DFT (r2SCAN) predicts that Ir3Si [I4/mcm] ((110) plane strained biaxially by -2%) has an elastic strain energy of 21.28 meV atom⁻¹ and a mean in-plane normal stress in the tension-positive convention of -12.52 GPa.

PET-MAD-S 1.6 (machine-learned potential) gives AgScSe2 [P3m1] an average volume per atom of 23.9 Å3/atom.

DFT-LDA gives SrPtAu4 [P-6m2] (remark: doubtful: it includes the strain energy of another functional's geometry) a formation energy of -0.46 eV atom⁻¹.

SevenNet-l3i5 (machine-learned potential) gives W8Pt [I4/mmm] a C44 of 104.0 GPa, a Poisson's ratio (Hill) of 0.374, an aggregate compressional wave velocity V_P of 4.574 km/s, an isotropic aggregate V_S of 2.050 km/s and a Θ_D (elastic) of 271.7 K.

DFT (PBEsol) gives TlAu2BiCl6 [R-3] (remark: doubtful: it relaxed to a cell whose proportions differ from the given one's by over 8%) a formation energy of -0.57 eV atom⁻¹.

DFT (PBEsol) gives Li6PO5I [F-43m] an onset of the high-absorption region (α ≥ 10/μm) of 5.989 eV, a reflectance (589 nm) of 9.388 %, a refractive index n (λ = 589 nm) of 1.883, an optical constant k at λ = 589 nm of 0.000, a refractive index n (λ = 193 nm) of 2.950 and an optical constant k at λ = 193 nm of 0.400.

DFT (PBEsol) predicts that Zr2VW3 [P4/mmm] has a minimum optical phonon frequency ω_min at the Γ point (imaginary modes negative) of 48.87 1/cm.

PBEsol+DMFT gives Ni2FeTaO6 [R3] a theoretical band gap of 3.81 eV.

PET-OMat-S (machine-learned potential) gives Co2In [P63/mmc] (remark: doubtful: the cell is unstable against strain in DFT) a B_0 of 132 GPa.

PBEsol+DMFT predicts that CrV2WN4 [P-6m2] (uniaxially strained by +3% along [0001]) has a theoretical band gap of 0.00 eV.

rev-vdW-DF2 predicts that ordered MoS0.5SeTe0.5 [P3m1] has a hole effective mass (harmonic mean over directions) of 1.019 m0.

DFT (PBEsol) gives FeNbO3 [R-3c] a theoretical band gap of 0.00 eV.

HSEsol gives Mg5Lu [P4/mmm] a N(E) within ~0.2 eV of E_F of 0.338 states/eV per atom.

DFT (r2SCAN) predicts that KYIn2I6 [R3] has a formation energy of -1.34 eV atom⁻¹.

DFT (PBEsol) predicts that Mg3Cd2HgSe6 [P3m1] (under 2 GPa) has a hole effective mass (harmonic mean over directions) of 0.309 m0.

PET-OMAD-S+D3(BJ) (machine-learned potential) gives C7H5Bi [Pc] a G_Hill of 8.57 GPa, a polycrystalline Young's modulus (Hill) of 21.88 GPa and a Poisson's ratio (Hill) of 0.277.

hybrid DFT (HSE06) predicts that BaCF [C2/m] (sheared by +1.5% between the [100] and [010] axes) has a theoretical lowest direct bandgap of 4.777 eV, an elastic strain energy of 0.326 meV atom⁻¹ and a τ of 0.313 GPa.

hybrid DFT (HSE06) predicts that Sc2Co2Al [Immm] has a formation energy of -0.24 eV atom⁻¹.

DFT (PBEsol) gives Au8Zn2Al [C2/m] a formation energy of -0.20 eV atom⁻¹.

DFT (PBEsol) predicts that monoclinic ScOF has a theoretical lowest direct bandgap of 4.691 eV.

rSCAN predicts that Fe3CuN [Pm-3m] has an average volume per atom of 10.9 Å3/atom.

SevenNet-0+D3(BJ) (machine-learned potential) predicts that LaGaO3 [Imma] has a B_0 of 165 GPa. In the lab, LaGaO3 (Pnma) shows a bulk modulus of 165 GPa (second-order Birch-Murnaghan fit to published V-P data).

SCAN gives SrBi2PbO6 [R3] (on the lattice of SrBi2TiO6) a median photon energy of the optical transitions of 5.984 eV.

PET-OMAD-S+D3(BJ) (machine-learned potential) predicts that Ga7As5Sb2 [R3m] has a B_0 of 64 GPa.